Simulation summary

Within PBE+D3(BJ), stage-1 LiC6 (10-10) (11.2 Å film) is found to have a work function of 5.59 eV.
A (100)-oriented surface of ZrTiCoSi2 (zirconium titanium cobalt silicide) (I-4m2) (5.6 Å film) was studied in DFT (PBEsol), where its work function equals 4.06 eV.
Within DFT (PBEsol), a (100)-oriented surface of TaW2Si6 (tantalum tungsten silicide) (C2/m) (11.9 Å film) is found to have a work function of 4.33 eV.
A 2D sheet of rhombohedral graphite (C) (5 layers) was studied in rev-vdW-DF2 (remark: doubtful), where its work function equals 4.46 eV. Experimentally, C (single-layer graphene, P63/mmc) has a work function of 4.57 eV (monolayer).